Benchmark for TbScGe (I4/mmm)

### Lattice constant c
| source | value | notes |
|---|---|---|
| PBEsol | 15.43 Å | calculated |
| expt. | 15.41 Å | powder X-ray diffraction |

### Lattice constant a
| source | value | notes |
|---|---|---|
| PBEsol | 4.186 Å | calculated |
| expt. | 4.24 Å | powder X-ray diffraction |